At the GGA-PBEsol level, orthorhombic CoNiGeSi (Pmm2) ((010) plane strained biaxially by +1.2%) shows a longest distance from Ni to its first shell of neighbours of 2.412 Å and a strain normal to the (010) plane of -1.667 %.

According to GFN1-xTB (tight binding), orthorhombic GaB$_{5}$N$_{4}$P$_{2}$ (Amm2) (pressurized to 4.5 GPa) has a volume of 11 Å³ per atom.

According to GGA-PBE, hexagonal TaNbC$_{2}$ (P$\bar{6}$m2) (5 GPa, relaxed from P$\bar{6}$m2) has a theoretical band gap of 0.0 eV.

According to SevenNet-l3i5+D3(BJ) (machine-learned potential), trigonal Na$_{3}$LiS$_{4}$ (P$\bar{3}$m1) ((0001) plane strained biaxially by +1.2%) has a volume of 20 Å³ per atom.

According to PBE+D3(BJ), α-titanium nitride bromide (Pmmn) ((001) plane strained biaxially by +1.5%) has a longest distance from Ti to its first shell of neighbours of 2.025 Å and a strain normal to the (001) plane of -1.179 %.

At the LDA level, monoclinic Ti$_{3}$Cr$_{3}$S (Cm) shows a volume of 13 Å³ per atom.

According to PET-OMat-S (machine-learned potential), hexagonal GaTaC$_{2}$ (P6$_{3}$mc) has a lowest optical phonon at the zone centre (negative if imaginary) of 65.10 cm⁻¹.

At the GGA-PBEsol level, hexagonal ThRh$_{2}$ (P6$_{3}$/mmc) (pressurized to 3 GPa) shows a volume of 18 Å³ per atom. Measurements on ThRh2 (P63/mmc) at ambient pressure find a volume of 18.09 Å³/atom (diffraction).

At the PBE+D3(BJ) level, orthorhombic AlB$_{7}$P$_{8}$ (Imm2) shows a volume of 16 Å³ per atom.

According to HSE, an isolated sheet of SnGeBi$_{4}$Se$_{8}$ has an electron affinity of 4.8 eV.

According to LDA, h-boron nitride (P6$_{3}$/mmc) (-3% strain along [11$\bar{2}$0], no Poisson relaxation) has an electron effective mass of 0.51 electron masses.

At the GGA-PBE level, LiAlZr2O6 (P4/mmm) (remark: doubtful) shows a density of states within about 0.2 eV of the Fermi level of 0.111 states/eV per atom.

At the PBE+D3 level, wurtzite zinc telluride shows a bulk modulus of 49 GPa. Measurements on ZnTe (F-43m) find a bulk modulus of 51 GPa.

According to r2SCAN+D3(BJ)-ATM, orthorhombic ZrSi$_{3}$O$_{8}$ (Cmmm) has a theoretical smallest direct gap of 3.546 eV.

At the PET-OMAD-S (machine-learned potential) level, tetragonal W$_{3}$MoGe$_{3}$Si$_{5}$ (P4mm) (remark: without LO-TO splitting) shows a highest zone-center phonon of 423 cm⁻¹.

At the GGA-PBE level, trigonal GaAlNP (P3m1) ((0001) plane strained biaxially by -0.8%) shows a volume of 15 Å³ per atom.